DFT results

Ba3N (P63/mcm), -1% uniaxial strain along [0001] by PET-OMat-S (machine-learned potential) -> cell volume per atom 45.3 Å^3/atom
2H-ScCuO2, +0.8% biaxial strain in the (0001) plane by PET-OMat-S (machine-learned potential) -> cell volume per atom 13.2 Å^3/atom; vs experiment: unstrained ScCuO2 (P63/mmc): volume 12.78 Å³/atom (200 K, diffraction)
Ti3Zn (Pmm2), +1.5% biaxial strain in the (001) plane by PET-OMat-S (machine-learned potential) -> cell volume per atom 16.7 Å^3/atom
RuRh (R-3m), -2.25% biaxial strain in the (11-20) plane by DFT (r2SCAN) -> cell volume per atom 13.2 Å^3/atom
WMoS4 (P-6m2), +3% uniaxial strain along [11-20] by rev-vdW-DF2 -> cell volume per atom 18.2 Å^3/atom
ScAl3O6 (R-3) by SevenNet-l3i5 (machine-learned potential) -> cell volume per atom 10.1 Å^3/atom
RuCoNiSi6 (Imm2) by DFT (r2SCAN) -> cell volume per atom 13.4 Å^3/atom
Ge5SeTe4 (I4/mmm) by DFT (r2SCAN) -> cell volume per atom 25.7 Å^3/atom
K2WCl6 (Fm-3m), +0.5% biaxial strain in the (001) plane by DFT (PBE) -> cell volume per atom 27.8 Å^3/atom
Hf2TiO6 (Immm) by DFT (r2SCAN) -> cell volume per atom 10.2 Å^3/atom
HfNbGe2O8 (P-4m2), at 4.5 GPa by DFT (PBE) -> cell volume per atom 10.6 Å^3/atom
InAl2N3 (Cmc21), -2% biaxial strain in the (001) plane by DFT (PBE) -> cell volume per atom 11.8 Å^3/atom
beta-brass (CuZn) (Pm-3m) by DFT (PBE) -> cell volume per atom 12.9 Å^3/atom; vs experiment: volume 12.77 Å³/atom (diffraction)
HfSi2N4 (Pm) by PET-MAD-S 1.6 (machine-learned potential) -> cell volume per atom 12.0 Å^3/atom
TiVC2 (R-3m), -2% biaxial strain in the (11-20) plane by GFN1-xTB (tight binding) -> cell volume per atom 8.9 Å^3/atom
NiPb3P4 (I-42m) by DFT-LDA -> cell volume per atom 24.6 Å^3/atom
γ-La, at 2 GPa by SCAN -> cell volume per atom 35.7 Å^3/atom; vs experiment: La (Fm-3m) at ambient pressure: volume 37.03 Å³/atom (diffraction)
Hf2NbO6 (P-3m1) by DFT (PBEsol) -> cell volume per atom 10.4 Å^3/atom
SnSiO4 (P2) by PET-OMAD-S+D3(BJ) (machine-learned potential) -> cell volume per atom 13.3 Å^3/atom
YCd3 (Fm-3m) by optB88-vdW -> cell volume per atom 23.4 Å^3/atom; vs experiment: volume 25.45 Å³/atom (diffraction)
VNbSe4 (Cmmm), +1% biaxial strain in the (001) plane by DFT (PBEsol) -> cell volume per atom 21.4 Å^3/atom
orthorhombic OsB2 by DFT (r2SCAN) -> cell volume per atom 9.2 Å^3/atom; vs experiment: volume 9.18 Å³/atom (diffraction)
GeSi3O8 (C2/m), +1% biaxial strain in the (001) plane by rigid-ion Morse (force field) -> cell volume per atom 8.7 Å^3/atom
B2 WMo, -1.5% uniaxial strain along [111] by DFT-LDA -> cell volume per atom 15.1 Å^3/atom
BiNbC2 (P63mc) by PBE+D3(BJ) -> cell volume per atom 18.3 Å^3/atom
CdO (Fm-3m) by DFT (PBE) -> cell volume per atom 13.7 Å^3/atom; vs experiment: volume 12.95 Å³/atom (diffraction)
CaZn2P2 (P-3m1) by SCAN -> cell volume per atom 18.9 Å^3/atom; vs experiment: volume 19.31 Å³/atom (diffraction)
HfTi3AlN3 (P-3m1), +0.5% uniaxial strain along [0001] by DFT (PBE) -> cell volume per atom 12.1 Å^3/atom
In3GaAs2Bi2 (R3m) by PET-OMAD-S (machine-learned potential) -> cell volume per atom 31.4 Å^3/atom
ZrMoN2 (P-6m2), at 2.5 GPa by DFT (PBEsol) -> cell volume per atom 10.6 Å^3/atom
CuMnSb (I-4m2) by DFT (PBE) -> cell volume per atom 18.8 Å^3/atom
AlB2N2P (Cm), +0.5% biaxial strain in the (001) plane by r²SCAN+D3(BJ) -> cell volume per atom 11.3 Å^3/atom